DFT results

Ni<sub>3</sub>Mn (R-3m, rhombohedral)
functional: DFT (r2SCAN)
cell volume per atom: 11.2 Å^3/atom
experiment: Ni3Mn (Pm-3m): volume = 11.60 Å³/atom (diffraction)

CaS<sub>2</sub> (Immm, orthorhombic)
functional: hybrid DFT (HSE06)
cell volume per atom: 23.5 Å^3/atom

RhVNb<sub>2</sub> (P4/mmm, tetragonal)
functional: hybrid DFT (HSE06)
remark: without LO-TO splitting
highest phonon wavenumber at q = 0 (without LO–TO splitting): 293 cm^-1

In<sub>2</sub>Zn<sub>2</sub>Ag<sub>2</sub>Te<sub>3</sub>Se<sub>3</sub> (P1, triclinic)
functional: DFT-LDA
remark: doubtful: it includes the strain energy of another functional's geometry
E<sub>form</sub>: -0.32 eV atom⁻¹